Relaxed structures from a DFT study of interstitial Ag in InN (P63mc)

They can include metastable forms and reference structures, such as a clean host or a free molecule. Learned potentials proposed many of the starting structures, and made any amorphous part.

A periodic cell (AgIn36N36, charge +1), relaxed in r2SCAN:
73
Lattice="10.6423 0 0 5.3212 9.2165 0 0 0 11.4437" pbc="T T T"
In 7.098 2.05 -0.001
In 8.866 5.116 0.009
In 12.429 5.116 0.008
In 10.648 8.202 0.008
Ag 5.322 9.215 1.292
N 3.569 2.057 2.164
N 7.069 2.058 2.165
N 10.638 2.103 2.196
N 5.321 5.085 2.164
N 8.866 5.115 2.173
N 12.418 5.115 2.171
N 7.141 8.155 2.197
N 10.641 8.191 2.171
N 14.139 8.156 2.2
In 5.319 1.02 2.867
In 3.546 4.091 2.866
In 7.094 4.092 2.868
In 10.642 4.131 2.887
In 8.899 7.146 2.887
In 12.382 7.146 2.887
In 1.865 1.073 2.962
In 8.771 1.073 2.962
In 5.318 7.052 2.962
N 5.328 1.032 5.03
N 3.56 4.094 5.029
N 7.098 4.094 5.032
N 10.65 4.1 5.046
N 8.878 7.169 5.046
N 12.421 7.168 5.046
N 1.788 1.03 5.093
N 8.866 1.03 5.093
N 5.328 7.158 5.094
In 10.648 2.061 5.746
In 8.867 5.118 5.718
In 12.433 5.117 5.718
In 7.111 8.188 5.746
In 10.65 8.205 5.717
In 14.189 8.189 5.746
In 3.574 2.061 5.754
In 7.082 2.061 5.756
In 5.329 5.098 5.756
N 3.555 2.049 7.91
N 7.085 2.049 7.913
N 10.64 2.05 7.912
N 5.32 5.106 7.913
N 8.857 5.111 7.877
N 12.426 5.11 7.877
N 7.099 8.185 7.912
N 10.641 8.201 7.876
N 14.184 8.185 7.913
In 10.641 4.115 8.54
In 8.887 7.153 8.541
In 12.395 7.154 8.539
In 1.779 1.025 8.568
In 5.319 1.018 8.597
In 8.861 1.024 8.572
In 3.543 4.093 8.597
In 7.096 4.094 8.597
In 5.32 7.157 8.57
N 1.783 1.028 10.742
N 8.872 1.026 10.748
N 10.646 4.177 10.705
N 8.941 7.128 10.707
N 12.354 7.129 10.705
N 5.328 7.165 10.747
N 5.327 1.022 10.763
N 3.551 4.098 10.764
N 7.102 4.097 10.762
In 10.65 2.187 11.33
In 7.219 8.128 11.329
In 14.076 8.123 11.329
In 3.554 2.05 11.442
In 5.327 5.119 11.443

A periodic cell (AgIn70N70, charge +1), relaxed in r2SCAN:
141
Lattice="10.6423 6.1444 -5.7219 3.5474 12.2887 5.7219 12.4161 -3.0722 5.7219" pbc="T T T"
Ag 10.641 6.145 -4.452
N 8.81 5.086 -3.547
N 12.471 5.09 -3.544
N 10.643 8.257 -3.545
In 7.045 4.068 -2.864
In 10.641 3.979 -2.788
In 8.766 7.227 -2.787
In 12.519 7.229 -2.783
N 1.779 1.027 -0.717
N 7.086 4.09 -0.701
N 10.643 4.088 -0.658
N 14.198 4.098 -0.702
N 17.737 4.094 -0.705
N 8.862 7.172 -0.658
N 12.43 7.176 -0.653
N 15.965 7.17 -0.702
N 10.648 10.247 -0.702
N 14.193 10.241 -0.702
N 12.414 13.313 -0.705
In 7.093 2.045 -0.008
In 10.633 2.028 0.001
In 3.552 2.051 -0.016
In 14.185 2.05 -0.022
In 5.318 5.12 -0.008
In 8.855 5.112 -0.005
In 12.428 5.116 -0.003
In 15.968 5.127 -0.01
In 19.507 5.121 -0.016
In 7.073 8.194 0.001
In 10.645 8.204 -0.003
In 14.213 8.206 0.019
In 17.737 8.194 -0.009
In 8.868 11.26 -0.022
In 12.424 11.265 -0.01
In 15.965 11.263 -0.009
In 14.188 14.333 -0.016
N 14.196 2.061 2.143
N 8.882 11.265 2.144
N 5.341 -1.021 2.155
N 7.105 2.049 2.158
N 17.718 2.047 2.151
N 3.588 2.072 2.152
N 10.631 2.052 2.159
N 1.785 5.137 2.155
N 5.326 5.129 2.158
N 8.861 5.116 2.157
N 12.412 5.122 2.161
N 15.957 5.13 2.157
N 19.469 5.14 2.152
N 7.092 8.181 2.159
N 10.641 8.19 2.161
N 14.194 8.195 2.179
N 17.731 8.198 2.159
N 21.275 8.2 2.151
N 12.42 11.255 2.157
N 15.965 11.257 2.159
N 19.507 11.263 2.152
N 10.631 14.321 2.151
N 14.185 14.291 2.152
N 17.738 14.325 2.151
In 15.949 1.02 2.848
In 12.419 1.053 2.805
In 10.636 4.101 2.841
In 14.188 4.104 2.843
In 17.711 4.092 2.849
In 8.869 7.161 2.841
In 12.416 7.169 2.849
In 19.5 7.186 2.85
In 7.121 10.229 2.805
In 10.648 10.236 2.843
In 17.737 10.241 2.849
In 21.279 10.246 2.839
In 8.858 13.303 2.848
In 12.399 13.293 2.848
In 15.973 13.296 2.85
In 19.512 13.306 2.839
In 5.344 1.024 2.853
In 8.869 1.021 2.853
In 3.558 4.117 2.853
In 7.091 4.095 2.85
In 5.318 7.171 2.853
In 15.967 7.171 2.859
In 23.061 7.223 2.857
In 14.193 10.243 2.859
In 17.785 16.361 2.857
N 10.641 -2.046 5.007
N 8.867 1.023 5.022
N 15.961 1.025 5.017
N 12.42 1.132 4.974
N 7.092 4.094 5.018
N 10.636 4.11 5.007
N 14.198 4.116 5.008
N 17.733 4.091 5.015
N 5.32 7.167 5.021
N 8.877 7.156 5.007
N 12.418 7.169 5.019
N 15.969 7.174 5.028
N 19.51 7.163 5.02
N 3.549 10.237 5.006
N 7.19 10.19 4.974
N 10.664 10.237 5.009
N 14.198 10.242 5.028
N 17.738 10.241 5.02
N 21.27 10.227 5.005
N 8.868 13.31 5.017
N 12.409 13.311 5.015
N 15.958 13.314 5.02
N 19.492 13.307 5.005
N 22.965 13.259 4.967
In 12.419 -0.87 5.589
In 5.455 11.191 5.59
In 24.7 14.26 5.585
In 10.62 2.078 5.706
In 14.214 2.085 5.71
In 8.864 5.118 5.705
In 12.414 5.119 5.692
In 15.968 5.127 5.707
In 7.109 8.158 5.705
In 10.64 8.191 5.692
In 14.19 8.192 5.706
In 17.741 8.196 5.709
In 23.039 11.228 5.706
In 8.912 11.267 5.711
In 12.424 11.265 5.707
In 15.969 11.266 5.709
In 19.511 11.265 5.701
In 21.244 14.338 5.706
N 12.413 5.107 7.861
N 15.966 5.122 7.875
N 10.629 8.198 7.861
N 14.182 8.188 7.884
N 17.748 8.19 7.885
N 12.418 11.267 7.875
N 15.966 11.276 7.885
N 19.514 11.267 7.87
In 12.39 7.154 8.516
In 17.742 10.244 8.55
In 14.192 4.111 8.569
In 15.965 7.167 8.55
In 10.656 10.236 8.569
In 14.19 10.243 8.55

A periodic cell (AgIn36N36, charge +1), relaxed in r2SCAN with forces of up to 0.13 eV/Å left:
73
Lattice="10.6423 0 0 5.3212 9.2165 0 0 0 11.4437" pbc="T T T"
N 12.416 7.065 0.082
In 10.603 8.184 0.084
In 14.226 8.194 0.095
In 12.399 4.845 0.375
N 3.515 2.046 2.131
N 10.653 2.05 2.129
N 7.085 2.064 2.109
N 5.314 5.098 2.134
N 8.858 5.098 2.131
N 7.081 8.197 2.095
N 10.579 8.218 2.29
N 14.232 8.223 2.296
N 12.407 5.04 2.496
In 1.761 1.006 2.839
In 5.309 1.084 2.8
In 8.86 1.088 2.81
In 7.086 4.093 2.842
In 5.367 7.133 2.815
In 8.797 7.133 2.808
In 12.407 7.184 2.754
In 3.622 4.038 2.921
In 10.549 4.041 2.926
N 1.768 1.023 5.019
N 5.306 1.144 4.955
N 8.877 1.145 4.963
N 7.095 4.11 5.013
N 5.389 7.129 4.967
N 8.789 7.131 4.962
N 3.591 4.089 5.069
N 10.602 4.096 5.072
N 12.41 7.25 5.12
In 10.471 8.307 5.42
In 14.348 8.305 5.434
In 12.421 5.086 5.514
In 3.527 2.055 5.743
In 7.091 2.076 5.711
In 5.343 5.128 5.741
In 8.846 5.131 5.742
In 7.089 8.196 5.738
In 10.655 2.062 5.751
In 12.388 7.455 7.452
N 10.483 8.317 7.639
N 14.304 8.308 7.647
N 12.417 5.174 7.771
N 3.519 2.061 7.901
N 7.085 2.05 7.881
N 10.649 2.073 7.91
N 5.31 5.126 7.904
N 8.869 5.128 7.905
N 7.08 8.176 7.9
In 1.76 1.009 8.574
In 5.301 1.036 8.562
In 8.868 1.036 8.559
In 3.54 4.094 8.565
In 7.089 4.106 8.574
In 10.65 4.115 8.569
In 5.269 7.183 8.553
In 8.888 7.184 8.554
Ag 12.508 6.276 9.64
N 1.766 0.995 10.73
N 5.326 0.971 10.732
N 8.851 0.973 10.728
N 7.088 4.089 10.731
N 5.289 7.151 10.725
N 8.886 7.151 10.724
N 3.51 4.058 10.774
N 10.663 4.058 10.766
In 3.547 1.994 11.409
In 7.089 2.039 11.392
In 10.628 1.997 11.407
In 5.3 5.096 11.412
In 8.877 5.096 11.409
In 7.089 8.164 11.376

A periodic cell (AgIn36N36, charge +1), relaxed in HSE06:
73
Lattice="10.6423 0 0 5.3212 9.2165 0 0 0 11.4437" pbc="T T T"
In 3.554 2.05 0.004
In 7.101 2.049 0.004
In 5.327 5.122 0.005
In 8.868 5.118 0.01
In 12.427 5.118 0.009
In 10.647 8.2 0.01
Ag 0 0 1.292
N 3.57 2.057 2.171
N 7.069 2.058 2.171
N 10.639 2.093 2.195
N 5.321 5.086 2.171
N 8.867 5.115 2.174
N 12.416 5.115 2.173
N 7.133 8.161 2.195
N 10.641 8.189 2.173
N 14.149 8.162 2.197
In 5.32 1.017 2.871
In 3.544 4.093 2.871
In 7.096 4.093 2.873
In 10.641 4.121 2.881
In 8.891 7.15 2.881
In 12.391 7.15 2.881
In 1.866 1.073 2.962
In 8.772 1.073 2.961
In 5.319 7.054 2.962
N 5.327 1.029 5.035
N 3.557 4.096 5.035
N 7.098 4.095 5.037
N 10.649 4.101 5.041
N 8.878 7.168 5.041
N 12.419 7.168 5.041
N 1.79 1.031 5.091
N 8.864 1.031 5.09
N 5.327 7.157 5.091
In 10.648 2.061 5.739
In 8.869 5.119 5.72
In 12.429 5.118 5.72
In 7.111 8.188 5.739
In 10.648 8.202 5.719
In 14.186 8.188 5.74
In 3.573 2.061 5.756
In 7.081 2.061 5.757
In 5.327 5.099 5.758
N 3.556 2.049 7.912
N 7.086 2.049 7.913
N 10.641 2.05 7.906
N 5.321 5.106 7.915
N 8.857 5.109 7.879
N 12.427 5.108 7.88
N 7.1 8.185 7.906
N 10.641 8.202 7.879
N 14.184 8.185 7.907
In 10.641 4.114 8.537
In 8.887 7.153 8.537
In 12.396 7.153 8.536
In 1.779 1.023 8.565
In 5.32 1.019 8.601
In 8.863 1.023 8.568
In 3.545 4.092 8.601
In 7.096 4.092 8.601
In 5.321 7.159 8.568
N 1.785 1.028 10.739
N 8.872 1.027 10.745
N 10.646 4.171 10.705
N 8.937 7.131 10.705
N 12.357 7.131 10.705
N 5.327 7.166 10.745
N 5.327 1.022 10.768
N 3.551 4.099 10.769
N 7.102 4.098 10.769
In 10.65 2.181 11.327
In 7.215 8.13 11.326
In 14.079 8.126 11.325

A periodic cell (AgIn36N36, net moment 1 μB), relaxed in HSE06:
73
Lattice="10.6423 0 0 5.3212 9.2165 0 0 0 11.4437" pbc="T T T"
In 3.554 2.05 0.002
In 7.098 2.05 0.003
In 5.326 5.119 0.002
In 8.866 5.117 0.01
In 12.426 5.117 0.008
In 10.646 8.199 0.009
Ag 5.323 9.214 1.292
N 3.573 2.058 2.169
N 7.07 2.06 2.169
N 10.641 2.1 2.195
N 5.322 5.086 2.168
N 8.868 5.117 2.174
N 12.419 5.117 2.172
N 7.14 8.161 2.196
N 10.643 8.191 2.172
N 14.144 8.161 2.198
In 5.321 1.019 2.87
In 3.546 4.093 2.869
In 7.096 4.094 2.87
In 10.643 4.127 2.886
In 8.897 7.148 2.885
In 12.387 7.148 2.886
In 1.867 1.075 2.96
In 8.773 1.074 2.96
In 5.32 7.054 2.959
N 5.327 1.03 5.033
N 3.557 4.094 5.032
N 7.096 4.093 5.033
N 10.648 4.099 5.046
N 8.876 7.168 5.045
N 12.419 7.167 5.045
N 1.789 1.03 5.09
N 8.863 1.03 5.09
N 5.326 7.156 5.089
In 10.647 2.058 5.742
In 8.867 5.117 5.718
In 12.43 5.116 5.719
In 7.108 8.188 5.742
In 10.648 8.203 5.718
In 14.188 8.188 5.742
In 3.572 2.06 5.755
In 7.082 2.059 5.757
In 5.327 5.098 5.755
N 7.087 2.05 7.913
N 3.558 2.05 7.911
N 10.642 2.051 7.908
N 5.322 5.106 7.911
N 8.859 5.112 7.877
N 12.427 5.111 7.877
N 7.101 8.186 7.908
N 10.642 8.201 7.877
N 14.185 8.186 7.909
In 10.642 4.115 8.54
In 8.887 7.154 8.541
In 12.397 7.154 8.54
In 1.78 1.025 8.567
In 5.321 1.018 8.599
In 8.863 1.024 8.571
In 3.545 4.094 8.599
In 7.097 4.094 8.599
In 5.321 7.157 8.568
N 1.783 1.028 10.741
N 8.87 1.026 10.746
N 10.644 4.171 10.706
N 8.935 7.13 10.707
N 12.357 7.132 10.707
N 5.325 7.163 10.743
N 5.325 1.021 10.766
N 3.549 4.098 10.766
N 7.101 4.097 10.765
In 10.649 2.183 11.33
In 7.213 8.128 11.328
In 14.079 8.124 11.329

A periodic cell (AgIn36N36, charge +1), relaxed in DD-RSH-CAM:
73
Lattice="10.6423 0 0 5.3212 9.2165 0 0 0 11.4437" pbc="T T T"
In 3.553 2.049 0.004
In 7.102 2.048 0.005
In 5.327 5.123 0.005
In 8.868 5.119 0.01
In 12.427 5.118 0.01
In 10.647 8.2 0.01
Ag 0.001 0 1.279
N 3.57 2.057 2.172
N 7.069 2.058 2.172
N 10.639 2.091 2.193
N 5.321 5.086 2.172
N 8.867 5.115 2.175
N 12.416 5.115 2.174
N 7.131 8.161 2.193
N 10.641 8.189 2.174
N 14.15 8.163 2.195
In 5.319 1.018 2.871
In 3.544 4.093 2.871
In 7.096 4.093 2.873
In 10.641 4.12 2.881
In 8.89 7.151 2.88
In 12.392 7.151 2.881
In 1.865 1.072 2.961
In 8.773 1.072 2.961
In 5.319 7.056 2.961
N 5.328 1.029 5.035
N 3.558 4.096 5.036
N 7.098 4.096 5.037
N 10.649 4.101 5.042
N 8.878 7.168 5.041
N 12.419 7.168 5.041
N 1.79 1.032 5.092
N 8.864 1.032 5.091
N 5.327 7.157 5.092
In 10.648 2.061 5.739
In 8.869 5.119 5.719
In 12.429 5.119 5.719
In 7.11 8.188 5.739
In 10.648 8.202 5.719
In 14.186 8.189 5.74
In 3.573 2.061 5.757
In 7.081 2.061 5.758
In 5.327 5.099 5.759
N 3.556 2.049 7.913
N 7.086 2.048 7.915
N 10.641 2.049 7.907
N 5.321 5.106 7.916
N 8.856 5.109 7.879
N 12.427 5.108 7.879
N 7.099 8.185 7.907
N 10.641 8.202 7.879
N 14.184 8.185 7.908
In 10.641 4.114 8.536
In 8.887 7.153 8.535
In 12.395 7.153 8.535
In 1.778 1.023 8.566
In 5.32 1.019 8.601
In 8.863 1.023 8.569
In 3.545 4.092 8.601
In 7.096 4.092 8.601
In 5.32 7.159 8.569
N 1.783 1.028 10.742
N 8.874 1.026 10.747
N 10.647 4.175 10.704
N 8.94 7.13 10.703
N 12.354 7.13 10.703
N 5.328 7.168 10.747
N 5.327 1.022 10.769
N 3.551 4.099 10.77
N 7.102 4.098 10.77
In 10.65 2.184 11.326
In 7.218 8.129 11.325
In 14.076 8.124 11.324

A periodic cell (AgIn36N36, net moment 1 μB), relaxed in DD-RSH-CAM:
73
Lattice="10.6423 0 0 5.3212 9.2165 0 0 0 11.4437" pbc="T T T"
In 3.553 2.049 0.003
In 7.099 2.049 0.003
In 5.326 5.12 0.002
In 8.866 5.117 0.009
In 12.426 5.117 0.008
In 10.646 8.199 0.009
Ag 5.323 9.214 1.279
N 3.572 2.058 2.17
N 7.07 2.059 2.17
N 10.64 2.098 2.193
N 5.322 5.086 2.169
N 8.868 5.117 2.175
N 12.418 5.117 2.173
N 7.138 8.161 2.194
N 10.642 8.191 2.173
N 14.145 8.162 2.196
In 5.321 1.019 2.87
In 3.546 4.093 2.869
In 7.096 4.093 2.87
In 10.642 4.126 2.885
In 8.896 7.149 2.885
In 12.388 7.149 2.885
In 1.866 1.075 2.96
In 8.774 1.073 2.959
In 5.32 7.055 2.958
N 5.327 1.03 5.033
N 3.557 4.094 5.033
N 7.096 4.093 5.034
N 10.648 4.099 5.046
N 8.876 7.168 5.045
N 12.419 7.167 5.045
N 1.789 1.03 5.091
N 8.863 1.03 5.091
N 5.326 7.156 5.09
In 10.647 2.058 5.743
In 8.867 5.117 5.718
In 12.43 5.117 5.718
In 7.108 8.188 5.743
In 10.648 8.203 5.717
In 14.188 8.188 5.742
In 3.572 2.06 5.756
In 7.082 2.06 5.757
In 5.327 5.098 5.755
N 7.087 2.05 7.915
N 3.557 2.05 7.912
N 10.642 2.051 7.91
N 5.322 5.106 7.912
N 8.859 5.111 7.877
N 12.427 5.111 7.877
N 7.101 8.186 7.91
N 10.642 8.201 7.877
N 14.185 8.186 7.91
In 10.642 4.115 8.539
In 8.888 7.153 8.54
In 12.396 7.154 8.539
In 1.78 1.024 8.569
In 5.321 1.018 8.599
In 8.863 1.024 8.572
In 3.545 4.094 8.599
In 7.097 4.094 8.599
In 5.321 7.157 8.569
N 1.781 1.026 10.744
N 8.872 1.025 10.749
N 10.645 4.175 10.704
N 8.938 7.129 10.706
N 12.354 7.13 10.705
N 5.325 7.166 10.746
N 5.326 1.021 10.767
N 3.549 4.098 10.767
N 7.101 4.097 10.766
In 10.649 2.187 11.329
In 7.217 8.126 11.327
In 14.076 8.123 11.328
